Calculated properties

compound, space group, system, theory, remark, result, measured
MgO7Zn6, "R3m, no. 160", "neutral interstitial H, 42-atom cell", GGA-PBEsol, -, computed E_gap (HOMO-LUMO) 0.000 eV, -
CoCu2Ni3, "P4mm, no. 99", -, GAM, doubtful: it includes the strain energy of another functional's geometry, formation energy per atom 0.08 eV per atom, -
Cs2F6TlV, -, "(110)-oriented film, about 13 Å thick, with H for the outermost F", GGA-PBEsol, -, thickness between the outermost atoms 11.79 Å; shortest interatomic distance between a substituted site and the remainder of the film 1.729 Å, -
CdGe2O5, "P-1, no. 2", -, r²SCAN, -, computed energy gap 2.45 eV, -
HfTa2C2, Immm, "neutral C interstitial, 35-atom cell, from the pure elements", r²SCAN, -, defect formation energy -1.60 eV, -
BCrZr, "P4/nmm, no. 129", "neutral interstitial B, 24-atom cell, from the pure elements", LDA, doubtful: it includes the strain energy of another functional's geometry, defect formation energy 0.48 eV, -
manganese phosphorus trisulfide, "C2/m, no. 12", -, r²SCAN+rVV10, -, a-axis lattice constant 6.024 Å; unit cell dimension b 10.44 Å; lattice parameter c 6.769 Å, "a = 6.077, b = 10.524, c = 6.796 Å (on the paper's own axes)"
CIn2NV4, "P-3m1, no. 164", "O substituting for N, 1 in 4", r²SCAN, -, a-axis lattice constant 3.021 Å; lattice parameter c 13.35 Å; average of the 6 shortest interatomic distances from the doping site 2.037 Å; ΔV/V (per-atom volumes) 0.435 %, -
Mg2Pb3S4Se, "C2/m, no. 12", "neutral missing Pb atom (next to 3 S and 3 Se), 30-atom cell, from the pure elements", HSE, doubtful: it includes the strain energy of another functional's geometry, defect formation energy 2.26 eV, -
Y2Rh3Si, P63/mmc, "(10-10) surface, 4.7 Å film", r²SCAN, -, work function Φ 3.27 eV, -
Ge2LaNiRu, "I-4m2, no. 119", "(100) surface plane, 12.2 Å film", HISS, doubtful: it includes the strain energy of another functional's geometry, γ_surf 1.59 J/m^2, -
chalcopyrite zinc tin nitride, "I-42d, no. 122", "(110) surface plane, 6.7 Å film", r²SCAN+SOC, -, γ_surf 1.67 J/m^2, -
GaLa2Ni2, "P4/mbm, no. 127", "(100) surface plane, 10.8 Å film", HSE, -, density of states N(E) averaged over approximately EF ± 0.2 eV 0.626 states/eV per atom, -
Hf3Pd3Zn2, "P63/mcm, no. 193", "Cu substituting for Zn, 1 in 8", r²SCAN+rVV10, "doubtful: the average over energy may be far from the value at the Fermi level itself, and can even change the other way", density of states N(E) averaged over approximately EF ± 0.4 eV 0.610 states/eV per atom, -
AlAu2Mn, "P63/mmc, no. 194", "neutral Au antisite on the Al site, 32-atom cell", SOGGA, -, density of states N(E) averaged over approximately EF ± 0.4 eV 0.370 states/eV per atom; spin polarization P close to the Fermi level -17.65 %; maximum local spin moment 4.049 μ_B, -
Ca2Rh2Sb, C2/c, -, GGA-PBEsol, -, θD from the mean sound velocity 279.1 K, -